Within r²SCAN, Rh4B (P4/mbm) (spin-restricted) is found to have a theoretical density of 10.70 g/cc, a cohesive energy (E_coh) of 5.46 eV per atom and a density of states at the Fermi level of 1.313 per eV per atom.

The (100) facet of Ni4Ti4Ge7 (I4/mmm) (spin-restricted) was studied in r²SCAN, where its work function equals 4.78 eV.

TiGeSi (Cmcm) was studied in r²SCAN, where its formation enthalpy equals -0.45 eV per atom.

The (221) facet of L12 Al3Sc (Pm-3m) was studied in r²SCAN, where its work function equals 4.04 eV.

Within r²SCAN, ThPSe (P4/nmm) is found to have a compression modulus of 93 GPa.

Within r2SCAN+rVV10, TaRuP (Pnma) is found to have an elongation of the equilibrium morphology of 1.01, a flatness of the equilibrium crystal shape of 1.03, an area fraction of the dominant facet family in the Wulff shape of 41 %, a Wulff-averaged surface energy of 2.593 J m⁻², a 5 nm particle formation energy of -0.580 eV per atom and a sphericity (Wulff construction) of 0.95.

Pt3Tb2Ge5 (Cmc2_1) was studied in r2SCAN+rVV10, where its theoretical density equals 11.63 g/cc, its energy relative to competing phases equals 36 meV atom⁻¹ and its density of states at the Fermi level equals 0.25 per eV per atom.

Within r2SCAN+rVV10, Cd24Be7GaSe32 (P-43m) (remark: the magnetic order is undecided) is found to have a net spin moment of 0.01 μB per atom.

Within r²SCAN, Ta8N13 (Pm) (spin-restricted) is found to have a formation enthalpy of -1.25 eV per atom.

Experiment gives Al2SrSi2O8 (monoclinic feldspar, C2/c) a bulk modulus of 84 GPa (single crystal, single-crystal XRD in diamond-anvil cell). Within r²SCAN, Al2SrSi2O8 (P-3c1) is found to have a compression modulus of 96 GPa.

The (120) facet of W2Li3N5 (I4_1) was studied in r²SCAN, where its specific surface energy equals 1.23 J m⁻².

Ir2Ge3 (R-3c) was studied in RPBE, where its ΔE_H (RPBE) equals -0.24 eV and its *OH adsorption energy ΔE from RPBE equals -0.39 eV.

The (310) surface of La2Sc2O (P4/mmm) was studied in r2SCAN+rVV10, where its specific surface energy equals 1.34 J m⁻².

Experiment gives NiNd2BaO5 (Immm) a volume of 14.70 Å³/atom (diffraction). Within r²SCAN, NiNd2BaO5 (Immm) is found to have an average volume per atom of 14.8 A^3/atom.

Mg3Pd3Au2 (Pmmm) was studied in r²SCAN, where its average volume per atom equals 16.1 A^3/atom.

Ga2PdKGe (C222_1) was studied in r2SCAN+rVV10, where its formation enthalpy equals -0.27 eV per atom.

Within r2SCAN+rVV10, Zn2TeS (I-42d) is found to have a net spin moment of 0.00 μB per atom.

The (001) facet of Nb3Se2 (I4/mmm) was studied in r2SCAN+rVV10, where its work function equals 4.05 eV.

Within the study of doping limits (r2SCAN, against HSE06's band edges), Ca5P8 (C2/m) is found to have an n-type pinning energy below the CBM of -0.232 eV and an E_pin(p-type) − E_VBM of -0.08 eV.

Within r²SCAN, the (112) surface of LaPdIn4 (Cmcm) is found to have a work function of 3.98 eV.

A neutral vacant Te site (VTe) in In3AgAs2Te2 (P-4m2) (Te-rich regime) was studied in r2SCAN+rVV10, where its energy of formation equals 2.12 eV.

Co8Al (I4/mmm) was studied in r²SCAN, where its average volume per atom equals 11.1 A^3/atom.

Within r2SCANh, GaIn24Sc7S48 (R3) is found to have a computed VBM–CBM gap of 2.33 eV.

The (0001) facet of MoGe2 (P6_222) was studied in the study of adsorption in HSE06+D4 (starting from r2SCAN's structures), where its CO adsorption energy (HSE06+D4) equals -2.27 eV.